Calculated properties

## MgPd₇Cu₄ (P1̄)
r²SCAN results
average Bader volume of Mg: 5.2 Å3
average Bader volume of Pd: 16.5 Å3
average Bader volume of Cu: 11.7 Å3

## KCaCdBr₅ (C2/c)
r2SCAN+rVV10 results
E above hull: 58 meV per atom
cohesive energy: 3.20 eV/atom
calculated density: 3.56 g cm⁻³

## ordered Ba₀.₅Ca₀.₅Zn (Amm2)
r²SCAN results
average Bader volume of Ba: 33.5 Å3
average Bader volume of Ca: 19.8 Å3
average Bader volume of Zn: 36.0 Å3

## NbRu2Zn (P4/mmm)
r²SCAN results
ρλ figure of merit along the worst transport axis: 13.1 ×10⁻¹⁶ Ω m²

## CaY₂Cu₆ (P6/mmm)
r²SCAN results
modulus of elasticity in shear: 18.5 GPa
elastic modulus: 51.4 GPa
ν: 0.39
calculated density: 5.97 g cm⁻³
bulk modulus under hydrostatic loading: 73.3 GPa
universal anisotropy: 0.37

## ordered KBr₀.₂Cl₀.₈ (R3̄m)
r2SCAN+rVV10 results
ab-plane effective electron mass: 0.44 m_e
electron m* (∥ c): 0.43 m_e

## MoPt₅ (Cmmm)
r²SCAN results
imaginary part of the interband dielectric function at 3 eV: 21
imaginary part of the interband dielectric function at 5 eV: 6.1

## indium sulphide (In₂S₃) (P2₁/m)
HSE results
calculated band gap Eg: 2.32 eV
observed: In2S3 (beta, tetragonal, I41/amd): band gap 2.0 eV (single crystal, optical absorption)

## C₁₉H₁₂N₂O₂S (P1̄)
r2SCAN+rVV10 results
calculated minimum direct band gap: 1.79 eV

## MnAlCr₂Se₆ (R3)
r²SCAN results
occupation n_3d per Mn atom: 5.3
manganese 3d band centre (filled states only, Fermi level at zero): -3.52 eV
occupation n_3p per Al atom: 1.8
occupation n_3d per Cr atom: 4.7
chromium 3d band centre (filled states only, Fermi level at zero): -2.51 eV
occupation n_4p per Se atom: 4.6

## ordered Mg₀.₁₈₇₅Zn₀.₈₁₂₅ (Amm2)
r²SCAN results
optical reflectivity R at 450 nm: 83 %
optical reflectivity R at 550 nm: 86 %
optical reflectivity R at 633 nm: 91 %
optical reflectivity R at 650 nm: 91 %

## Ni₃MnSe₆ (R3)
r²SCAN results
shortest Ni–Se distance: 2.42 Å
shortest Mn–Se distance: 2.50 Å